Hf2Zr2WC5 [#166] | DFT-PBEsol | density of states within about 0.4 eV of the Fermi level: 0.233 states/eV per atom
MgZnO2 [#156], (11-20) facet, film thickness 6.5 Å | DFT-PBEsol | surface energy: 1.24 J/m2
YInN2 [I41/amd], (001) surface, 11.6 Å film | DFT-HSE06 (remark: doubtful: the step to a band edge, which was taken from another method's bands, may not hold here) | calculated band gap: 0.80 eV
TiNbAlC [#187] | DFT-PBE | density of states within about 0.2 eV of the Fermi level: 0.339 states/eV per atom
Zr2SiGe [Pmn21] | DFT-PBEsol | volume: 17.8 Å³/atom
Zr3SiC4 [#186] | DFT-PBE | energy of formation: -0.31 eV/atom
indium monotelluride [#187], ultrathin sheet, 3-layer-thick film | r2SCAN+D3(BJ) | cleavage energy: 0.24 J/m2
Zr6Co4GeSi5 [#8] | DFT-PBEsol | density of states within about 0.4 eV of the Fermi level: 0.754 states/eV per atom
IrNiGe2 [#31], (100) facet, film thickness 3.6 Å | DFT-PBE | density of states within about 0.2 eV of the Fermi level: 0.738 states/eV per atom
Ag3In [#164] | DFT-PBEsol | volume: 18.1 Å³/atom; vs experiment: Ag3In (Pm-3m): volume 17.79 Å³/atom (diffraction)
BST50 [#6], neutral missing O atom (v_O) (site 3 of 4), 30-atom simulation cell, with respect to the elemental phases | vdW-DF-cx | defect formation energy: 5.97 eV
WMoO6 [#99], vanadium atom occupying a Mo lattice site, 1 of 4 replaced | DFT-PBE | lattice constant a: 5.310 Å | lattice constant c: 4.077 Å | mean distance from the doped site to its 5 nearest neighbours: 1.831 Å | change in volume per atom: -0.520 %
silica [#141], (100) facet, film thickness 7.0 Å | DFT-PBEsol | electron affinity: 2.89 eV; vs experiment: SiO2 (amorphous): electron affinity 0.9 eV (298 K)
Ge2SSe [#31] | rev-vdW-DF2 | bulk modulus: 30 GPa
SiGe7 [#146] | DFT-PBEsol | volume: 20.6 Å³/atom
moissanite-6H (silicon carbide), N atom occupying a C lattice site (N_C) (site 3 of 3), 1 of 24 replaced | DFT-PBEsol (remark: doubtful) | net spin moment of the cell: 0.302 μB | largest spin moment on one atom: 0.017 μB